DFT results

PtPd2 intermetallic (I4/mmm) by PBEsol => average DOS within approximately ±0.2 eV of the Fermi level 2.088 states/eV per atom, average Fermi velocity 2.839 10⁵ m/s
β-trisilicon tetranitride, +2.25% isotropic strain within the (11-20) plane by PBEsol (remark: without LO-TO splitting) => highest-frequency Γ mode without LO–TO splitting 1005 cm-1; vs lab value: unstrained Si3N4 (beta, P63/m): highest zone-centre phonon 1045 cm⁻¹ (ceramic, 300 K, micro-Raman)
Ga2TeSe, 2D sheet, uniaxially strained in-plane by +2%, normal to a shortest lattice vector, remaining dimensions unchanged by PBEsol => computed bandgap 1.2 eV
nickel hydride Ni2H (R-3m), spin-unpolarized by PBE => volume per atom 8 Å3/atom
FePt2Ni (P4/mmm), -2.4% uniaxial strain along [001] by PBE => volume per atom 14 Å3/atom
Sn2GeSiO8 (I-4) by rigid-ion Morse (force field) (remark: without LO-TO splitting) => highest-frequency Γ mode without LO–TO splitting 884 cm-1
18H-carborundum (P3m1) by HSE06@PBE => computed bandgap 2.9 eV; vs lab value: SiC (hexagonal, c = 1.5117 nm, P63mc): band gap 2.86 eV (300 K)
GdCdZn10 intermetallic (Imma) by PBE+U => magnetic moment per atom 0.6 μB/atom
FeCo2Ni (P4/mmm), -1% uniaxial strain along [100] by LDA (remark: doubtful) => average DOS within approximately ±0.2 eV of the Fermi level 1.081 states/eV per atom, electron spin polarization in an energy window around E_F -26.06 %
HfSnO4 (Cmmm), +2% biaxial strain in the (001) plane by PBE => lowest optical-branch frequency at the BZ center (negative for an imaginary mode) 118.1 cm-1, mean high-frequency relative permittivity 4.566
calcium palladium phosphide CaPd2P2 (I4/mmm), +3% isotropic strain within the (001) plane by PBEsol => perpendicular strain ε_⊥ along the (001) normal -2.747 %
ScGe2TaO6 (P4/mmm) by SevenNet-l3i5 (machine-learned potential) => enthalpy of formation -2.0 eV per atom